First-principles data

Ga₄S₃Se (No. 6) | DFT (PBEsol) | hole mass (harmonic mean over directions): 0.563 m_e | shear modulus (Hill average): 13.93 GPa | Young's modulus (Hill average): 35.59 GPa | Poisson's ratio (Hill average): 0.277 | longitudinal speed of sound in a polycrystal: 3.323 km/s
Ge₂SiSn (No. 156), under an applied pressure of 3 GPa | rSCAN | density of states within about 0.2 eV of the Fermi level: 0.053 states/eV per atom
Au₃RbSe₂ (No. 164), uniaxially strained by +0.75% along [0001] | WC | volume: 28.0 Å³ per atom [experiment: unstrained Au3RbSe2 (P-3m1): volume = 28.17 Å³/atom (diffraction)]
Fe2Pt3Ni3 (P4mm), +2% biaxial strain in the (001) plane, other dimensions held | PET-OMat-S (machine-learned potential) | energy relative to the unstrained cell: 13.14 meV/atom | mean in-plane stress, positive in tension: 7.831 GPa
CGeSi₂ (No. 156), under an applied pressure of 16 GPa | DFT-LDA | volume: 12.4 Å³ per atom
chalcopyrite silver indium selenide, -1% (001) biaxial strain | DFT (PBEsol) | lattice constant a: 6.001 Å | lattice constant c: 12.06 Å | density: 5.822 g/cm³ | mean distance to the nearest neighbour: 2.601 Å | shortest distance from Ag to its first shell of neighbours: 2.599 Å | longest distance from Ag to its first shell of neighbours: 2.599 Å [experiment: unstrained AgInSe2 (I-42d): a = 6.09 Å (298 K); unstrained AgInSe2 (chalcopyrite, I-42d): density = 5.81 g/cm³ (X-ray)]
MgCdHgS3 (P3m1) | DFT (PBEsol) | mean electron mass: 0.10 electron masses
Ca2CuFeO4 (P4/mmm), +1.2% biaxial strain in the (001) plane | DFT (PBEsol) | net moment: 0.40 μB per atom